First-principles data

crystal  space group  system  observed  functional  computed bandgap [eV]
pyrite-type silica  -  at 6 GPa  SiO2 (P3121) at ambient pressure: band gap = 8.6 eV (XPS valence edge plus core-level electron energy loss onset)  PBE0  7.69
tetragonal Zr3W2  I4/mmm  on the lattice of Ta3W2  -  r2SCAN  0.00
rhombohedral VFe4AlGe2  R-3m  on the lattice of VFe4AlSi2  -  r2SCAN  0.42
CaB2TiO6  R-3c  on the lattice of CaB2HfO6  -  r2SCAN  3.38